Q: What does PBEsol give for TaSi2C3 (space group P3m1, trigonal)?
A: The V/N is 11.6 A^3/atom.

Q: What does PBE give for B4 magnesium selenide?
A: The V/N is 26.9 A^3/atom.

Task: estimate the PET-OMat-S (machine-learned potential) result for CdZnS2 (space group P-6m2, hexagonal) (initial space group P-6m2).
Answer: V/N 22.7 A^3/atom

In the lab, Cs2NaBiCl6 (Fm-3m) at ambient pressure shows a volume of 31.87 Å³/atom (298 K, diffraction).
Q: What does r2SCAN give for cesium sodium bismuth chloride (Cs2NaBiCl6) (space group P4/mmm, tetragonal) (8 GPa)?
A: The V/N is 26.1 A^3/atom.